Computed values

Q: What does PBEsol, harmonic give for PbCdOCl2 (#12) (element: Pb)?
A: The lowest optical phonon at Γ (negative if imaginary) by PBEsol is 41 cm⁻¹, the highest phonon at Γ without the LO shift by PBEsol is 467 cm⁻¹, the lowest phonon among the waves that double the cell (negative if imaginary) by PBEsol is 19 cm⁻¹, the most imaginary phonon (negative, or 0 if there is none) by PBEsol is 0 cm⁻¹, the top of the phonon spectrum by PBEsol is 498 cm⁻¹ and the mean phonon frequency by PBEsol is 166 cm⁻¹.

Task: estimate the PBEsol, harmonic result for HfFe4P2 (#136).
Answer: lowest optical phonon at Γ (negative if imaginary) by PBEsol 93 cm⁻¹, highest phonon at Γ without the LO shift by PBEsol 459 cm⁻¹, lowest phonon among the waves that double the cell (negative if imaginary) by PBEsol 78 cm⁻¹, most imaginary phonon (negative, or 0 if there is none) by PBEsol 0 cm⁻¹, top of the phonon spectrum by PBEsol 459 cm⁻¹ and mean phonon frequency by PBEsol 264 cm⁻¹

Task: estimate the PBEsol, harmonic result for CaMg(CO3)2 (#155).
Answer: lowest optical phonon at Γ (negative if imaginary) by PBEsol 102 cm⁻¹, highest phonon at Γ without the LO shift by PBEsol 1447 cm⁻¹, lowest phonon among the waves that double the cell (negative if imaginary) by PBEsol -14 cm⁻¹, most imaginary phonon (negative, or 0 if there is none) by PBEsol -30 cm⁻¹ and top of the phonon spectrum by PBEsol 1560 cm⁻¹
In the lab, CaMg(CO3)2 (R-3) shows a highest zone-centre phonon of 1441 cm⁻¹ (295 K, Raman).

Task: estimate the PBEsol, harmonic result for RbLi4Br5 (#4).
Answer: lowest optical phonon at Γ (negative if imaginary) by PBEsol 21 cm⁻¹, highest phonon at Γ without the LO shift by PBEsol 355 cm⁻¹, lowest phonon among the waves that double the cell (negative if imaginary) by PBEsol -9 cm⁻¹, most imaginary phonon (negative, or 0 if there is none) by PBEsol -9 cm⁻¹ and top of the phonon spectrum by PBEsol 366 cm⁻¹

Q: What does PBEsol, harmonic give for CsPaS3 (#221) (element: Cs)?
A: The lowest optical phonon at Γ (negative if imaginary) by PBEsol is 63 cm⁻¹, the highest phonon at Γ without the LO shift by PBEsol is 274 cm⁻¹, the lowest phonon among the waves that double the cell (negative if imaginary) by PBEsol is 47 cm⁻¹, the most imaginary phonon (negative, or 0 if there is none) by PBEsol is 0 cm⁻¹, the top of the phonon spectrum by PBEsol is 420 cm⁻¹ and the mean phonon frequency by PBEsol is 140 cm⁻¹.

Task: estimate the PBEsol, harmonic result for RaCd2As2 (#139).
Answer: lowest optical phonon at Γ (negative if imaginary) by PBEsol 50 cm⁻¹, highest phonon at Γ without the LO shift by PBEsol 165 cm⁻¹, lowest phonon among the waves that double the cell (negative if imaginary) by PBEsol 30 cm⁻¹, most imaginary phonon (negative, or 0 if there is none) by PBEsol 0 cm⁻¹, top of the phonon spectrum by PBEsol 184 cm⁻¹ and mean phonon frequency by PBEsol 98 cm⁻¹

Q: What does PBEsol, harmonic give for CsZnSb (#194) (element: Cs)?
A: The lowest optical phonon at Γ (negative if imaginary) by PBEsol is 35 cm⁻¹, the highest phonon at Γ without the LO shift by PBEsol is 200 cm⁻¹, the lowest phonon among the waves that double the cell (negative if imaginary) by PBEsol is 21 cm⁻¹, the most imaginary phonon (negative, or 0 if there is none) by PBEsol is 0 cm⁻¹, the top of the phonon spectrum by PBEsol is 213 cm⁻¹ and the mean phonon frequency by PBEsol is 94 cm⁻¹.

Task: estimate the PBEsol, harmonic result for NaInTe2 (I4/mcm) (element: Na).
Answer: lowest optical phonon at Γ (negative if imaginary) by PBEsol 46 cm⁻¹, highest phonon at Γ without the LO shift by PBEsol 188 cm⁻¹, lowest phonon among the waves that double the cell (negative if imaginary) by PBEsol 25 cm⁻¹, most imaginary phonon (negative, or 0 if there is none) by PBEsol 0 cm⁻¹, top of the phonon spectrum by PBEsol 194 cm⁻¹ and mean phonon frequency by PBEsol 93 cm⁻¹

Task: estimate the PBEsol, harmonic result for Li3NiCoO5 (P-1) (element: Li).
Answer: lowest optical phonon at Γ (negative if imaginary) by PBEsol 191 cm⁻¹, highest phonon at Γ without the LO shift by PBEsol 611 cm⁻¹, lowest phonon among the waves that double the cell (negative if imaginary) by PBEsol 87 cm⁻¹, most imaginary phonon (negative, or 0 if there is none) by PBEsol 0 cm⁻¹, top of the phonon spectrum by PBEsol 644 cm⁻¹ and mean phonon frequency by PBEsol 407 cm⁻¹

Task: estimate the PBEsol, harmonic result for Fr2KYCl6 (#87).
Answer: lowest optical phonon at Γ (negative if imaginary) by PBEsol 14 cm⁻¹, highest phonon at Γ without the LO shift by PBEsol 272 cm⁻¹, lowest phonon among the waves that double the cell (negative if imaginary) by PBEsol -9 cm⁻¹, most imaginary phonon (negative, or 0 if there is none) by PBEsol -9 cm⁻¹ and top of the phonon spectrum by PBEsol 290 cm⁻¹

Q: What does PBEsol, harmonic give for Li2YScO4 (#119)?
A: The lowest optical phonon at Γ (negative if imaginary) by PBEsol is 52 cm⁻¹, the highest phonon at Γ without the LO shift by PBEsol is 551 cm⁻¹, the lowest phonon among the waves that double the cell (negative if imaginary) by PBEsol is -33 cm⁻¹, the most imaginary phonon (negative, or 0 if there is none) by PBEsol is -47 cm⁻¹ and the top of the phonon spectrum by PBEsol is 718 cm⁻¹.

Task: estimate the PBEsol, harmonic result for NaCaCl3 (#44).
Answer: lowest optical phonon at Γ (negative if imaginary) by PBEsol 75 cm⁻¹, highest phonon at Γ without the LO shift by PBEsol 246 cm⁻¹, lowest phonon among the waves that double the cell (negative if imaginary) by PBEsol 22 cm⁻¹, most imaginary phonon (negative, or 0 if there is none) by PBEsol 0 cm⁻¹, top of the phonon spectrum by PBEsol 302 cm⁻¹ and mean phonon frequency by PBEsol 149 cm⁻¹